Computed values

Al<sub>2</sub>Ga<sub>2</sub>As<sub>3</sub>Sb (Pm)
functional: DFT-LDA
remark: doubtful
hole eff. mass (directional harmonic avg.): 0.300 m_0

WCaBa<sub>2</sub>O<sub>6</sub> (I4/m)
functional: DFT (PBEsol)
remark: doubtful
hole eff. mass (directional harmonic avg.): 7.439 m_0

orthorhombic GeS (Pnma)
functional: LDA+SOC
hole eff. mass (directional harmonic avg.): 0.430 m_0
measured: hole mass = 1.59 m_e (orthorhombic layered, along b, 77 K, ARPES)

WMoO4 (P-6m2)
functional: DFT-LDA
hole eff. mass (directional harmonic avg.): 0.496 m_0

TaHf<sub>2</sub>LaO<sub>8</sub> (I-4)
functional: SCAN
remark: doubtful
hole eff. mass (directional harmonic avg.): 2.201 m_0

Zn<sub>2</sub>AsI (R3m)
functional: DFT-LDA
hole eff. mass (directional harmonic avg.): 0.116 m_0
Voigt–Reuss–Hill shear modulus: 17.04 GPa
Hill Young's modulus E<sub>H</sub>: 44.79 GPa
elastic stiffness constant C<sub>11</sub>: 92.77 GPa
elastic stiffness constant C<sub>12</sub>: 41.79 GPa

MgZn4S5 (R3m), +3% biaxial strain in the (0001) plane, other dimensions held
functional: PBE+D3(BJ)
hole eff. mass (directional harmonic avg.): 0.471 m_0

GeSi<sub>3</sub>O<sub>8</sub> (P-4), +1% uniaxial strain along [100]
functional: GLLB-SC
remark: doubtful
hole eff. mass (directional harmonic avg.): 5.389 m_0

ottemannite Sn<sub>2</sub>S<sub>3</sub>, +2.25% shear strain between [010] and [001]
functional: DFT-LDA
hole eff. mass (directional harmonic avg.): 0.703 m_0

Ti<sub>2</sub>ScLuO<sub>7</sub> (C2/c)
functional: r2SCAN meta-GGA
hole eff. mass (directional harmonic avg.): 1.439 m_0
energy relative to the ordered C2 structure: 4.237 meV per atom

MgCdGe2O4 (Pm)
functional: r2SCAN meta-GGA
remark: doubtful
hole eff. mass (directional harmonic avg.): 2.373 m_0

LiAlPF (P63mc)
functional: DFT (PBEsol)
hole eff. mass (directional harmonic avg.): 0.279 m_0

Mg<sub>8</sub>S<sub>4</sub>Se<sub>3</sub>Te (P3m1)
functional: GLLB-SC
hole eff. mass (directional harmonic avg.): 0.514 m_0

InYN<sub>2</sub> (R-3m)
functional: DFT-LDA
hole eff. mass (directional harmonic avg.): 0.624 m_0

LaLuO3 (R-3c)
functional: r2SCAN meta-GGA
hole eff. mass (directional harmonic avg.): 0.971 m_0

CdSiCS (P3m1), -1.5% uniaxial strain along [0001], other dimensions held
functional: r2SCAN meta-GGA
hole eff. mass (directional harmonic avg.): 0.511 m_0

CuP2SbSe6 (C2)
functional: r²SCAN+D3(BJ)
hole eff. mass (directional harmonic avg.): 0.650 m_0

Nb<sub>2</sub>Pd<sub>3</sub>S<sub>8</sub> (Pbam), on the lattice of Pd3Nb2Se8
functional: r²SCAN+rVV10
remark: doubtful: a control may not isolate what it is meant to, or may not be quite as described
hole eff. mass (directional harmonic avg.): 0.972 m_0

SnMg<sub>4</sub>SiO<sub>8</sub> (F-43m)
functional: DFT-LDA
remark: doubtful
hole eff. mass (directional harmonic avg.): 3.355 m_0

dwornikite (H<sub>2</sub>NiSO<sub>5</sub>), +2% uniaxial strain along [001]
functional: DFT (PBE)
remark: doubtful
hole eff. mass (directional harmonic avg.): 4.828 m_0

HfSSe, ultrathin sheet, +2.25% biaxial strain in its plane
functional: DFT (PBE)
hole eff. mass (directional harmonic avg.): 0.222 m_0
elastic strain energy: 9.431 meV per atom
average in-plane stress (tensile positive): 1.832 N/m

Sb<sub>4</sub>S<sub>3</sub>Se<sub>3</sub> (Pm), +1% uniaxial strain along [010]
functional: DFT-LDA
hole eff. mass (directional harmonic avg.): 0.879 m_0

orthorhombic MgGeN2 (Pna21), +2% biaxial strain in the (001) plane
functional: vdW-DF-cx
hole eff. mass (directional harmonic avg.): 0.534 m_0

Zn<sub>3</sub>Cd<sub>2</sub>S<sub>3</sub>Se<sub>2</sub> (R3m), +1.6% biaxial strain in the (0001) plane
functional: WC
hole eff. mass (directional harmonic avg.): 0.325 m_0